Calculated properties

| Formula | Space group | Case | Theory | Remark | Average volume per atom [Å³ per atom] | experiment |
|---|---|---|---|---|---|---|
| cubic AgBC4N4 | P-43m | at 3 GPa | B1WC | - | 17.5 | - |
| trigonal CdLiLaAs2 | P3m1 | +0.75% biaxial strain in the (0001) plane | PET-OMAD-S (machine-learned potential) | - | 23.5 | - |
| orthorhombic Ni3IrGe2Si2 | Amm2 | - | SevenNet-0 (machine-learned potential) | doubtful: it relaxed to a cell whose proportions differ from the given one's by over 8% | 13.1 | - |
| Pb7SnS6Se2 | P2/m | +1.5% biaxial strain in the (100) plane | MACE-MPA-0 (machine-learned potential) | - | 28.2 | - |
| tetragonal Zn2SiO4 | I4/mmm | - | MACE-MPA-0 (machine-learned potential) | - | 9.5 | Zn2SiO4 (R-3): volume 12.46 Å³/atom (diffraction) |
| rhombohedral Sc2GeAt2 | R-3m | - | rev-vdW-DF2 | - | 29.5 | - |
| RuO2 | P42/mnm | -1% biaxial strain in the (001) plane | r²SCAN | - | 10.3 | unstrained RuO2 (P42/mnm): volume 10.45 Å³/atom (diffraction) |
| Ba2WO5 | Pnma | +0.5% biaxial strain in the (001) plane | r²SCAN | - | 15.5 | - |
| monoclinic BaAs3 | C2/m | +1% uniaxial strain along [001] | PBEsol | - | 26.8 | - |
| tetragonal ordered In0.5Al0.5P | P-4m2 | +3% uniaxial strain along [001] | r²SCAN | - | 23.2 | - |
| La2Pt4InSn3 | P-4m2 | - | PBEsol | - | 22.2 | - |
| hexagonal Ag3Pt2Y3 | P-62m | - | r²SCAN | - | 21.9 | - |
| rhombohedral AlZn3ScO6 | R3m | -2.25% biaxial strain in the (11-20) plane | PBEsol | - | 10.9 | - |
| orthorhombic MoZrHf2N2 | Amm2 | - | r²SCAN | - | 14.6 | - |
| orthorhombic Al2CuIr2MnZr2 | Fmm2 | +0.75% biaxial strain in the (100) plane | r²SCAN | - | 15.3 | - |
| monoclinic Sr2Ba2Mg2P2BiSb | Cm | - | r²SCAN | - | 33.0 | - |